tetragonal BiCs2OF5 (I4mm, #107) / PBE0 / calculated energy gap: 4.67 eV
orthorhombic Pt3MnO6 (Cmmm, #65) / PBEsol (remark: not the ground state) / V/N: 11.3 Å^3/atom
tetragonal Mo3Nb3N4 (P4mm, #99) / HSE06 / D(E) averaged from about 0.2 eV below to about 0.2 eV above E_F: 0.243 states/eV per atom
CaZn2 (Fd-3m) / MS-PBEl / V/N: 20.0 Å^3/atom
cubic ZnCuNiTa (F-43m, #216) / PET-OMat-S (machine-learned potential) (remark: without LO-TO splitting) / top zone-centre optical mode: 205 cm-1
trigonal SnInSb (P3m1, #156) / AM05 / V/N: 28.8 Å^3/atom
Ni3Se5O (R3) / HSE06 (remark: doubtful: it includes the strain energy of another functional's geometry) / E_form: -0.24 eV per atom
rhombohedral KPF6 (R-3, #148) / PBEsol / V/N: 13.6 Å^3/atom [observed: KPF6 (Pa-3): volume = 14.32 Å³/atom (diffraction)]
Pt3Cd2 (P-3m1) / PET-MAD-S 1.6 (machine-learned potential) / V/N: 16.8 Å^3/atom
trigonal GaIn5P6 (P31m, #157) / r2SCANh / calculated energy gap: 1.64 eV
AlTi3C2 MAX phase / HSE06 / D(E) averaged from about 0.4 eV below to about 0.4 eV above E_F: 0.231 states/eV per atom
tetragonal AuCs3I2 (I4/mmm, #139) / PBEsol / V/N: 52.5 Å^3/atom
monoclinic La4N2S3 (C2/c, #15), -1.5% [010] uniaxial strain / PBEsol / V/N: 22.7 Å^3/atom
orthorhombic Ag2RbKO4 (Amm2, #38), pressure: 10 GPa / LAK / calculated lowest direct band-gap energy E_dir: 1.505 eV
CuMn2As2O8 (P-1), on the lattice of CuZn2As2O8 / PBEsol (remark: without LO-TO splitting) / top zone-centre optical mode: 816 cm-1
hexagonal Al3PtY3Si2 (P-62m, #189) / HSE06 / V/N: 19.2 Å^3/atom
cubic NO2 (Im-3, #204), pressure: 2 GPa / HSE06+D3 / calculated lowest direct band-gap energy E_dir: 4.514 eV
hexagonal Al3RuTa2 (P6_3/mmc, #194) / MACE-MPA-0 (machine-learned potential) / single-crystal elastic constant C44: 95.93 GPa / isotropic Poisson ratio (VRH): 0.302 / speed of sound (longitudinal, polycrystalline): 5.494 km/s / S-wave velocity of the polycrystalline material: 2.926 km/s / elastic Debye temperature θ_D: 390.1 K
tetragonal Ni2RhSc3 (P4/mmm, #123) / HSE06 / incompressibility: 125 GPa
tetragonal Co2Nb5Ta (I4/mmm, #139) / LDA / D(E) averaged from about 0.2 eV below to about 0.2 eV above E_F: 1.105 states/eV per atom
cubic SnSrNaK (F-43m, #216) / PBEsol / V/N: 32.5 Å^3/atom
Ba2HfZrP4 (P2/m) / r2SCAN / lowest ω_opt(Γ) (< 0 if imaginary): 74.21 cm-1
MgCuPd2 (P4/mmm), on the lattice of MgPtPd2 / HSE06 (remark: without LO-TO splitting) / top zone-centre optical mode: 239 cm-1
orthorhombic Pd3Zn6IrRu2 (Cmmm, #65) / PBEsol / D(E) averaged from about 0.4 eV below to about 0.4 eV above E_F: 0.686 states/eV per atom / highest zone-center phonon frequency of the computed cell: 241.8 cm-1